| compound | symmetry | functional | result | experiment |
|---|---|---|---|---|
| ReO(PO4) | C2/c | r2SCAN | formation energy from the elements -2.0 eV atom⁻¹ | - |
| BeSc2CS2 | R3m | r²SCAN+rVV10 | formation energy from the elements -1.3 eV atom⁻¹ | - |
| monoclinic B3O4Cl | P21 | r²SCAN+rVV10 | inter-chain binding energy per unit length 121 meV/Å; E_bind of chains excluding the dispersion term E_disp 53 meV/Å | - |
| ScAlCO | R-3m | G₀W₀@r²SCAN (without spin-orbit coupling, for such light atoms) | computed smallest direct gap from G0W0 with spin-orbit coupling 2.84 eV; computed ΔEg (direct minus fundamental, SOC-corrected G0W0) 1.32 eV | - |
| orthorhombic LaEuTi2O6 | Imm2 | r2SCAN | mass density 6.67 g/cm^3; decomposition energy (negative if stable) -14 meV per atom; atomisation energy per atom 6.76 eV atom⁻¹; DOS(EF) 0.34 per eV per atom | - |
| Ba2CaPoO6 | C2/m | r²SCANh | computed VBM–CBM gap 3.3 eV | - |
| tetragonal HoPt2Si2 | I4/mmm | r2SCAN | formation energy from the elements -1.1 eV atom⁻¹ | - |
| monoclinic Cu2SiSe3 | Cc | HSE06 | total magnetic moment per atom 0.0 μB per atom | - |
| monoclinic LiGd2AsO6 | P21/c | PBE | total magnetic moment per atom 0.0 μB per atom | - |
| orthorhombic In5P3Te3 | Pmm2 | r²SCAN+rVV10 | mass density 5.31 g/cm^3; decomposition energy (negative if stable) 16 meV per atom; atomisation energy per atom 3.22 eV atom⁻¹; DOS(EF) 0.00 per eV per atom | - |
| hexagonal Zr2Cu | P63/mmc | r2SCAN | cell volume per atom 19 Å3/atom | Zr2Cu (I4/mmm): volume 19.33 Å³/atom (diffraction) |
| monoclinic NaTl2LuF6 | C2/m | HSE06 | cell volume per atom 17 Å3/atom | - |
| tetragonal S4N2 | P42nm | r²SCAN+D4 | total magnetic moment per atom 0.0 μB per atom | - |
| cubic Mo3Ir | Pm-3n | PBE | formation energy from the elements -0.1 eV atom⁻¹ | - |
| rhombohedral BaNi4O8 | R-3m | derived from a Pourbaix diagram (r²SCAN+U, with tabulated energies of ions and oxides) | maximum Pourbaix decomposition energy per Ni atom at pH 0 from 1.23 to 1.8 V 1.54 eV | - |
| tetragonal Mg3Co5B2 | P4/mbm | a learned potential, on a structure that the potential relaxed and DFT didn't | equilibrium volume V0 from ML force field relaxation only (no DFT relaxation) 11.25 Å3/atom; E_f (MLIP energy and geometry, not DFT-relaxed) -0.107 eV atom⁻¹; MLIP energy above competing phases (MLIP-relaxed structure, no DFT relaxation) 42 meV per atom | - |
| monoclinic Li2Fe3O5 | C2/m | r²SCAN+U | formation energy from the elements -1.8 eV atom⁻¹ | - |
| TlGdCuI5 | C2/c | r2SCAN | cell volume per atom 41 Å3/atom | - |
| ZrCuSiAs-type LaMnAsO | P4/nmm | r2SCAN | mass density 6.15 g/cm^3; atomisation energy per atom 5.42 eV atom⁻¹ | - |
| rhombohedral SrAc2O4 | R-3m | r2SCAN | computed VBM–CBM gap 4.0 eV | - |
| trigonal Li7Co2O7 | P-31m | r2SCAN | cell volume per atom 9 Å3/atom | - |
| tetragonal Gd2AlGe2 | P4/mbm | r2SCAN | mass density 7.49 g/cm^3; atomisation energy per atom 4.65 eV atom⁻¹; DOS(EF) 0.34 per eV per atom | - |
| Zn3Ni4O8 | R-3m | r²SCAN+U | mass density 6.31 g/cm^3 | - |
| hexagonal CsDySe2 | P63/mmc | r²SCAN+rVV10 | mass density 5.92 g/cm^3; decomposition energy (negative if stable) -102 meV per atom | - |
| orthorhombic Na2ZnO2 | Pbcn | HSE06 | computed VBM–CBM gap 3.1 eV | - |
| monoclinic CsCu2F5 | C2/c | r2SCAN | cell volume per atom 15 Å3/atom | CsCu2F5 (P21/c): volume 15.53 Å³/atom (293 K, diffraction) |
| orthorhombic Bi2Se3 | Pnma | r²SCAN+D3 | cell volume per atom 28 Å3/atom | volume 28.11 Å³/atom (diffraction) |
| Sc5Cl8 | C2/m | r2SCAN | maximum atomic magnetic moment μ_max 0.35 μ_B; μ_0M_s 0.00 T; modulus of the electron spin polarization P(EF) 0.0 %; magnetic energy difference ΔE = E_other − EFM (lowest-energy other order) -4 meV per magnetic atom | - |
| monoclinic ZnCo(SeO3)2 | C2 | r2SCAN | mass density 3.85 g/cm^3; decomposition energy (negative if stable) 56 meV per atom; atomisation energy per atom 3.87 eV atom⁻¹ | - |
| monoclinic Sr(OH)2·H2O | Cm | r²SCAN+rVV10 | formation energy from the elements -1.6 eV atom⁻¹ | Sr(OH)2(H2O) (Pmc21): formation enthalpy -302.3 kcal/mol (298 K) |
| tetragonal KCuGaF6 | P-421m | constrained RPA (on PBEsol's bands without spin) | cRPA Hubbard U for the frontier d bands 8.0 eV; on-site exchange interaction J of the frontier d bands in the constrained random-phase approximation 0.60 eV; cRPA U/W ratio of the frontier d bands 2.43; energy needed to transfer an electron from one ion to another, normalized by its orbitals' broadening from hopping 3.25 | - |
| rhombohedral CeTa2B2N2 | R-3m | PBE | cell volume per atom 11 Å3/atom | - |